Calculated properties

| Compound | Space group | System | measured | Theory | Remark | top zone-centre optical mode [cm^-1] |
|---|---|---|---|---|---|---|
| BaOsO3 | Pm-3m, no. 221 | at 8 GPa | - | CHGNet 0.3.0 (machine-learned potential) | without LO-TO splitting | 560 |
| GaAl6BN8 | F-43m, no. 216 | at 4.5 GPa | - | r²SCAN | without LO-TO splitting | 814 |
| Ba4P2IBr | P2/m, no. 10 | - | - | r²SCAN+D4 | without LO-TO splitting | 232 |
| BSi2P | I-42d, no. 122 | at 8 GPa | - | PBEsol+D3 | without LO-TO splitting | 841 |
| Zr3SSe5 | P3m1 | - | - | rVV10 | without LO-TO splitting | 296 |
| ZnTe | F-43m | +1.6% uniaxial strain along [111] | unstrained ZnTe (zinc blende, F-43m): highest zone-centre phonon 177 cm⁻¹ (single crystal, 300 K, off-resonance Raman) | GGA-PBEsol | without LO-TO splitting | 181 |
| Cs2LiIrBr6 | P-3m1, no. 164 | - | - | PET-OMat-S (machine-learned potential) | without LO-TO splitting | 243 |
| In2Ga2BAs5 | I-4m2, no. 119 | +1.5% uniaxial strain along [110] | - | r²SCAN | without LO-TO splitting | 539 |
| chalcopyrite cadmium germanium diphosphide | I-42d, no. 122 | -1% biaxial strain in the (110) plane | - | MACE-MPA-0 (machine-learned potential) | without LO-TO splitting | 330 |
| Hf3Rh | Fm-3m, no. 225 | - | - | DFT-LDA | without LO-TO splitting | 136 |
| CdTi2C | R3m, no. 160 | - | - | r²SCAN | without LO-TO splitting | 639 |
| SrCaPt3Zn | R3m, no. 160 | at 20 GPa | - | r²SCAN | without LO-TO splitting | 300 |
| 2H-WTe2 | P63/mmc | +1% uniaxial strain along [0001] | - | rev-vdW-DF2 | without LO-TO splitting | 239 |
| SrCdIn2Ge | I4mm, no. 107 | - | - | GGA-PBEsol | without LO-TO splitting | 203 |
| Y2Fe2CSi2 | C2/m, no. 12 | at 3 GPa | - | PET-OMat-S (machine-learned potential) | without LO-TO splitting | 875 |
| PdGaAl | F-43m | - | - | r²SCAN | without LO-TO splitting | 249 |
| Ag3AsS4 | I-42m | - | - | BEEF-vdW | without LO-TO splitting | 337 |
| oxygen | Cmcm, no. 63 | - | - | PET-OMat-S+D3(BJ) (machine-learned potential) | without LO-TO splitting | 1575 |
| Y3TiO | Pm-3m, no. 221 | - | - | GGA-PBEsol | without LO-TO splitting | 368 |
| NbCo2Cu | P4/mmm | - | - | GGA-PBEsol | without LO-TO splitting | 268 |
| InGa3P2As2 | R3m, no. 160 | +3.38% shear strain between [0001] and [1-100] | - | HSE | without LO-TO splitting | 368 |
| Ti3MnFe2 | P4/mmm, no. 123 | at 2 GPa | - | r²SCAN | without LO-TO splitting | 378 |
| Ge5Si2C | Cmm2, no. 35 | - | - | GFN1-xTB (tight binding) | without LO-TO splitting | 564 |
| Al2PAs | R-3m, no. 166 | +0.8% biaxial strain in the (0001) plane | - | r²SCAN | without LO-TO splitting | 355 |